Calculated properties

Ba₃Sr₂Cl₉ [P-4], non-spin-polarized by r2SCAN+rVV10 => mean atomic volume 30.8 Å³/atom
In₂Se₂S [Cm] by a fit to the RPA's screening (on r2SCAN's bands) => inverse screening length 1.23 Å⁻¹
YOs₂Ir₃ [P6/mmm] by r²SCAN => crystal density 16.76 g/cc, signed distance to the hull of all other phases (positive above) 399 meV/atom, cohesive energy of the solid 6.99 eV per atom, Fermi-level density of states 0.80 per eV per atom
CaFe2Cr3O8 [R-3m] by r²SCAN => magnetization M 0.00 μB/atom
iron chromium sulfide [P-3m1] by GGA-PBE => maximum local moment m_max 2.75 Bohr magnetons, net magnetization 0.19 T, magnitude of the spin polarisation of the Fermi-level density of states 95 %, energy of the lowest non-ferromagnetic order relative to the ferromagnetic state -193 meV per magnetic atom [lab value: FeCr2S4 (Fd-3m): ordered moment = 4.2 μB (powder, for Fe, neutron diffraction); FeCr2S4 (spinel, Fd-3m): saturation moment per atom = 0.214 μB]
TlAuBr₃ [I4/mmm] by HSEsol => mean atomic volume 31.4 Å³/atom
europium(II) sulfate [P2₁/m] by r²SCAN => crystal density 5.30 g/cc, signed distance to the hull of all other phases (positive above) 35 meV/atom, cohesive energy of the solid 5.07 eV per atom [lab value: EuSO4 (BaSO4 type, Pnma): density = 5.38 g/cm³ (X-ray diffraction)]
BaRh₄Ge₄ [I422], non-spin-polarized by r²SCAN => mean atomic volume 19.0 Å³/atom
chalcopyrite ZnGeAs2 [I-42d] by HSE => computed smallest direct gap 0.98 eV, crystal density 5.25 g/cc, signed distance to the hull of all other phases (positive above) -55 meV/atom [lab value: band gap = 1.15 eV (chalcopyrite, 300 K), density = 5.32 g/cm³ (chalcopyrite)]
Cs₂TiS₃ [Cmcm] by HSEsol => magnetization M 0.00 μB/atom
KCrCl3 [Cc] by r2SCAN+U => mean atomic volume 25.5 Å³/atom
LiGeBO₄ [I-4] by HSE => computed smallest direct gap 7.08 eV
CaRu₂B₂ [I4/mmm], non-spin-polarized by r²SCAN => crystal density 5.65 g/cc, cohesive energy of the solid 5.83 eV per atom, Fermi-level density of states 0.36 per eV per atom
ReTeSe [F-43m] by r²SCAN => modulus of rigidity 49 GPa, elastic modulus 123 GPa
YHfO₃F [Fd-3m] by r2SCANh => magnetization M 0.00 μB/atom
vacancy-ordered double perovskite Rb2MnCl6 [Fm-3m] by GGA-PBE => enthalpy of formation -1.48 eV per atom